Calculations on orthorhombic Ru$_6$TiSi$_5$ (space group #65) (+1% uniaxial strain along [010]) with WC yield a density of states N(E) averaged over approximately E$_F$ ± 0.4 eV of 0.207 states/eV per atom.
With r²SCAN, we obtain for Fe14AlSn (space group Cmmm) (+1% biaxial strain in the (010) plane) a density of states N(E) averaged over approximately E$_F$ ± 0.4 eV of 0.651 states/eV per atom, a DOS spin polarization near E$_F$ of -48.59 %, a largest atomic spin magnetic moment of 2.921 Bohr magnetons, an E(ε) − E(0) of 2.123 meV atom⁻¹ and a ⟨σ$_∥$⟩ (tension positive) of 2.691 GPa.
With r²SCAN, we obtain for hexagonal Pb$_3$ZnLa$_5$ (space group #193) (+1.6% biaxial strain in the (0001) plane, other dimensions held) a density of states N(E) averaged over approximately E$_F$ ± 0.4 eV of 1.024 states/eV per atom, an E(ε) − E(0) of 6.798 meV atom⁻¹ and a ⟨σ$_∥$⟩ (tension positive) of 2.023 GPa.
Calculations on trigonal Ga$_4$N$_2$PAs (space group #156) (P3m1 order with 10% unlike pairs) with r²SCAN yield a density of states N(E) averaged over approximately E$_F$ ± 0.4 eV of 0.057 states/eV per atom and an energy relative to the P3m1 ordering with 40% unlike pairs of -23.90 meV atom⁻¹.
Calculations on rhombohedral Ni$_2$FeRhO$_6$ (space group #146) (R3 order with 50% unlike pairs) with GGA-PBEsol (remark: doubtful) yield a density of states N(E) averaged over approximately E$_F$ ± 0.4 eV of 0.620 states/eV per atom, a DOS spin polarization near E$_F$ of -43.97 %, a largest atomic spin magnetic moment of 1.499 Bohr magnetons and an energy relative to the R3 ordering with 100% unlike pairs of 1.836 meV atom⁻¹.
With DFT-LDA, we obtain for tetragonal Sn$_4$AgAu (space group #123) a density of states N(E) averaged over approximately E$_F$ ± 0.4 eV of 0.504 states/eV per atom.
With TM, we obtain for orthorhombic Al$_6$Ag$_5$ (space group #71) a density of states N(E) averaged over approximately E$_F$ ± 0.4 eV of 0.322 states/eV per atom.
With GGA-PBEsol, we obtain for orthorhombic CoMnGe (+3.38% shear strain between [100] and [001]) a density of states N(E) averaged over approximately E$_F$ ± 0.4 eV of 0.622 states/eV per atom, a DOS spin polarization near E$_F$ of -31.61 %, a largest atomic spin magnetic moment of 2.985 Bohr magnetons, an E(ε) − E(0) of 2.981 meV atom⁻¹ and a shear component of the stress tensor of 2.265 GPa. As measured, unstrained CoMnGe (Pnma) has an ordered moment of 3.54 μB (for Mn, 1.2 K, neutron powder diffraction).
With rMS-RPBEl, we obtain for hexagonal NpB$_2$ (neptunium diboride) (space group #191) a density of states N(E) averaged over approximately E$_F$ ± 0.4 eV of 0.983 states/eV per atom and a largest atomic spin magnetic moment of 1.789 Bohr magnetons.
Calculations on Sn (space group Cmcm) (+1.5% biaxial strain in the (001) plane) with GGA-PBEsol yield a density of states N(E) averaged over approximately E$_F$ ± 0.4 eV of 0.115 states/eV per atom, an E(ε) − E(0) of 4.066 meV atom⁻¹ and a ⟨σ$_∥$⟩ (tension positive) of 1.122 GPa.
Calculations on monoclinic BiNi$_2$SbAs$_2$ (space group #4) with r²SCAN yield a density of states N(E) averaged over approximately E$_F$ ± 0.4 eV of 0.385 states/eV per atom.
Calculations on rhombohedral ZrMo$_5$VN$_7$ (space group #160) with r²SCAN (remark: doubtful) yield a density of states N(E) averaged over approximately E$_F$ ± 0.4 eV of 0.529 states/eV per atom, a DOS spin polarization near E$_F$ of 0.86 % and a largest atomic spin magnetic moment of 1.529 Bohr magnetons.
With vdW-DF-cx, we obtain for tetragonal ordered Zr$_{0.5}$Ti$_{3.5}$AuAg (space group #107) (+2.25% biaxial strain in the (001) plane) a density of states N(E) averaged over approximately E$_F$ ± 0.4 eV of 0.776 states/eV per atom.
Calculations on In2Ga4AsPSb4 (space group Cm) with r²SCAN yield a density of states N(E) averaged over approximately E$_F$ ± 0.4 eV of 0.073 states/eV per atom.
With GGA-PBEsol, we obtain for Sn4Zn4SeSTe6 (space group P-1) a density of states N(E) averaged over approximately E$_F$ ± 0.4 eV of 0.279 states/eV per atom.
Calculations on orthorhombic Ni$_5$Si (space group #65) (no spin) with r²SCAN yield a density of states N(E) averaged over approximately E$_F$ ± 0.4 eV of 1.138 states/eV per atom and a total energy relative to the FM-initialised calculation of 16.54 meV per Ni atom.
With rMS-RPBEl, we obtain for rhombohedral Al$_7$Pd$_2$Y$_3$ (space group #166) (+2% uniaxial strain along [0001]) a density of states N(E) averaged over approximately E$_F$ ± 0.4 eV of 0.464 states/eV per atom, an E(ε) − E(0) of 3.528 meV atom⁻¹ and a uniaxial stress σ (positive in tension) of 3.073 GPa.
Calculations on cubic ordered Hf$_{0.25}$Zr$_{0.75}$CoPtIn (space group #215) (spins parallel) with GGA-PBEsol yield a density of states N(E) averaged over approximately E$_F$ ± 0.4 eV of 0.686 states/eV per atom, a DOS spin polarization near E$_F$ of -19.43 % and a largest atomic spin magnetic moment of 1.180 Bohr magnetons.
Calculations on Pd6AuCu2Sn3 (space group Pmmm) (-2.25% biaxial strain in the (010) plane, other dimensions held) with GGA-PBEsol yield a density of states N(E) averaged over approximately E$_F$ ± 0.4 eV of 0.425 states/eV per atom, an E(ε) − E(0) of 18.61 meV atom⁻¹ and a ⟨σ$_∥$⟩ (tension positive) of -9.139 GPa.
Calculations on monoclinic VMo$_3$S$_2$Se$_6$ (space group #6) (-2.4% biaxial strain in the (001) plane) with vdW-DF-C09 yield a density of states N(E) averaged over approximately E$_F$ ± 0.4 eV of 0.303 states/eV per atom.
With GGA-PBEsol, we obtain for tetragonal Ti$_4$EuBa$_3$O$_{10}$ (space group #139) a density of states N(E) averaged over approximately E$_F$ ± 0.4 eV of 0.683 states/eV per atom, a DOS spin polarization near E$_F$ of 46.09 %, a Hill shear modulus of 75.00 GPa, a Hill Young's modulus E$_H$ of 189.8 GPa, a C$_{11}$ of 304.9 GPa and a C$_{12}$ of 108.2 GPa.
Calculations on monoclinic In$_2$AlCu$_3$Pt$_6$ (space group #12) with DFT-LDA yield a density of states N(E) averaged over approximately E$_F$ ± 0.4 eV of 0.251 states/eV per atom.
With GGA-PBEsol, we obtain for MnCo2Pd8 (space group C2/m) a density of states N(E) averaged over approximately E$_F$ ± 0.4 eV of 1.133 states/eV per atom, a DOS spin polarization near E$_F$ of -36.09 % and a largest atomic spin magnetic moment of 3.790 Bohr magnetons.
With r²SCAN, we obtain for rhombohedral Pd$_3$Te$_8$ (space group #148) (at 8 GPa) a density of states N(E) averaged over approximately E$_F$ ± 0.4 eV of 0.454 states/eV per atom.
Calculations on hexagonal Co$_6$HfGe$_6$ (space group #191) (+1.6% biaxial strain in the (10-10) plane, other dimensions held) with r2SCAN+rVV10 yield a density of states N(E) averaged over approximately E$_F$ ± 0.4 eV of 0.609 states/eV per atom.
With r2SCAN+rVV10, we obtain for orthorhombic VTaB$_4$ (space group #51) a density of states N(E) averaged over approximately E$_F$ ± 0.4 eV of 0.380 states/eV per atom.
Calculations on trigonal Ge$_8$SiC$_7$ (space group #156) (at 0.5 GPa) with DFT-LDA yield a density of states N(E) averaged over approximately E$_F$ ± 0.4 eV of 0.235 states/eV per atom.
Calculations on orthorhombic Ni$_{14}$CoMn (space group #38) (-1.2% uniaxial strain along [010]) with r²SCAN yield a density of states N(E) averaged over approximately E$_F$ ± 0.4 eV of 1.040 states/eV per atom, a DOS spin polarization near E$_F$ of -72.28 %, a largest atomic spin magnetic moment of 3.527 Bohr magnetons, an E(ε) − E(0) of 1.404 meV atom⁻¹ and a uniaxial stress σ (positive in tension) of -3.639 GPa.
With r²SCAN, we obtain for triclinic PdCo$_3$Fe (space group #2) (+1% uniaxial strain along [010]) a density of states N(E) averaged over approximately E$_F$ ± 0.4 eV of 0.793 states/eV per atom, a DOS spin polarization near E$_F$ of -68.63 % and a largest atomic spin magnetic moment of 2.971 Bohr magnetons.
Calculations on triclinic C$_8$H$_6$P$_2$O$_2$Te$_4$ (space group #2) (at 1.5 GPa) with rev-vdW-DF2 yield a density of states N(E) averaged over approximately E$_F$ ± 0.4 eV of 0.108 states/eV per atom.
Calculations on Hf4Pt4Zn3Cd (space group P-1) (+2.4% biaxial strain in the (010) plane) with SCAN+rVV10 yield a density of states N(E) averaged over approximately E$_F$ ± 0.4 eV of 0.400 states/eV per atom.
With r²SCAN, we obtain for tetragonal CuMnV$_{10}$Si$_4$ (space group #121) (at 5 GPa) a density of states N(E) averaged over approximately E$_F$ ± 0.4 eV of 0.668 states/eV per atom.